Calculated properties

compound; space group; system; theory; remark; result; observed
SrMn2O4; C2/c; +1.5% uniaxial strain along [100]; PET-OMat-S (machine-learned potential); -; volume 13 Å³/atom; -
orthorhombic NiGe; -; ε_[010] = +1%, uniaxial; PBE; -; "density of states within about 0.2 eV of the Fermi energy 0.303 states/eV per atom; elastic strain energy 0.480 meV/atom; σ (uniaxial, tension positive) 1.053 GPa"; -
NiCo2FeB2; Cm, no. 8; -; PET-OMat-S (machine-learned potential); -; bulk modulus B 255 GPa; -
In3GaSe3S; P3m1; -; PET-OMAD-S+D3(BJ) (machine-learned potential); -; "second-order elastic constant C44 13.73 GPa; VRH Poisson's ratio 0.277"; -
Ga3P2N; Cc, no. 9; ε_[100] = +2%, uniaxial; PBEsol; -; CBM effective mass 0.11 mₑ; -
InSe; -; freestanding sheet, +1% in-plane biaxial strain; HSE06; -; theoretical smallest direct gap 2.034 eV; -
AlB3N3P; Imm2, no. 44; -; GW (G0W0@PBE); -; theoretical VBM–CBM gap 2.1 eV; -
NbScO4; P2_1, no. 4; -; PBEsol; doubtful; CBM effective mass 2.32 mₑ; -
GaRuZrMg; F-43m, no. 216; -; PBE; -; "density of states within about 0.2 eV of the Fermi energy 0.608 states/eV per atom; average v_F 4.445 10⁵ m/s"; -
SnGe; P6_3/mmc, no. 194; -; PBEsol; doubtful: it relaxed to a cell whose proportions differ from the given one's by over 8%; "density of states within about 0.2 eV of the Fermi energy 0.526 states/eV per atom; average v_F 10.54 10⁵ m/s; Voigt–Reuss–Hill shear modulus 19.68 GPa; aggregate Young's modulus Y (VRH) 53.45 GPa; E − E(P3m1) 69.39 meV/atom; VRH Poisson's ratio 0.358"; -
Ge2SbAuTe5; P3m1, no. 156; +2% biaxial strain in (0001), no Poisson relaxation; rev-vdW-DF2; -; "mean distance to the closest neighbouring atom 2.975 angstrom; minimum first-shell coordination distance d_min of Ge 2.988 angstrom; longest Ge–neighbour distance in the first coordination sphere 3.054 angstrom"; -
Ga3InO6; Cm, no. 8; ε_[100] = -2%, uniaxial; PET-OMat-S+D3(BJ) (machine-learned potential); -; "elastic strain energy 1.935 meV/atom; σ (uniaxial, tension positive) -2.754 GPa"; -
TiHfGe2; P2_1/m, no. 11; -; PBE+SOC; doubtful; density of states within about 0.2 eV of the Fermi energy 0.256 states/eV per atom; -
AlIn3Sb4; Pmm2, no. 25; -; PET-OMat-S (machine-learned potential); -; volume 35 Å³/atom; -
HgMg3; P6_3/mmc, no. 194; -; revPBE; doubtful: the k-mesh, or the interpolation on it, may be too coarse; N(E_F) 0.335 states/eV per atom; -
Pt4GeSi3; Pmc2_1, no. 26; ε_[010] = -1%, uniaxial; PBE; doubtful: the average over energy may be far from the value at the Fermi level itself, and can even change the other way; density of states within about 0.4 eV of the Fermi energy 0.261 states/eV per atom; -
InCaRbP2; P-4m2, no. 115; -; PBEsol; -; volume 33 Å³/atom; -
V6GeAl; Pm-3, no. 200; -; PBEsol; -; ΔE_f -0.3 eV/atom; -
rokühnite (H4FeO2Cl2); -; (010) plane strained biaxially by +1.5%; r2SCAN; -; net magnetization 0.4 μB/atom; unstrained H4FeO2Cl2 (C2/m): saturation moment per atom = 0.4722 μB (in a saturating field, 4 K, static-field magnetization)
Ga2ZnS4; P-42m, no. 111; -; CHGNet 0.3.0 (machine-learned potential); -; volume 22 Å³/atom; -
cubic perovskite CdCsF3; Pm-3m, no. 221; +2% biaxial strain in (001), no Poisson relaxation; r2SCAN; without LO-TO splitting; highest-frequency Γ mode without LO–TO splitting 379 cm^-1; -
BiFeRu2; Fm-3m, no. 225; -; PBE; doubtful; net magnetization 1.1 μB/atom; -
YAlN2; P4/mmm; on the lattice of YScN2; PBEsol; -; bulk modulus B 133 GPa; -
Mn2FeAs2O9; I4cm, no. 108; -; PBE+U; -; volume 16 Å³/atom; -
YLuAl2O6; P21/c; -; HSE03; -; theoretical VBM–CBM gap 4.3 eV; -
Pt2GeSi; Pmma, no. 51; -; PET-OMAD-S (machine-learned potential); -; volume 15 Å³/atom; -
BiCuCs2Br6; P4/mmm, no. 123; lattice fixed to that of Cs2CuBiI6; PBEsol; doubtful; density of states within about 0.2 eV of the Fermi energy 0.211 states/eV per atom; -
rock-salt ScN; Fm-3m, no. 225; -; PBE; -; volume 12 Å³/atom; volume = 11.46 Å³/atom (diffraction)
Nb4CO3; Pmmm, no. 47; lattice fixed to that of Nb4CN3; PBEsol; -; "mean distance to the closest neighbouring atom 2.165 angstrom; average of the 6 shortest interatomic distances from the O site 2.218 angstrom"; -
NbTi2Ge6; C222, no. 21; (010) plane strained biaxially by -3%; r2SCAN; -; "density of states within about 0.2 eV of the Fermi energy 0.311 states/eV per atom; elastic strain energy 33.95 meV/atom; ⟨σ_∥⟩ (tension positive) -12.06 GPa"; -
MnP-type PtGe; Pnma; -3.6% biaxial strain in the (001) plane; PBEsol; -; "longest Ge–neighbour distance in the first coordination sphere 2.681 angstrom; out-of-plane strain ε_⊥ for the (001) orientation 4.326 %"; -
RhIr3Mn4Si4; Pm, no. 6; -; PBE; -; net magnetization 1.2 μB/atom; -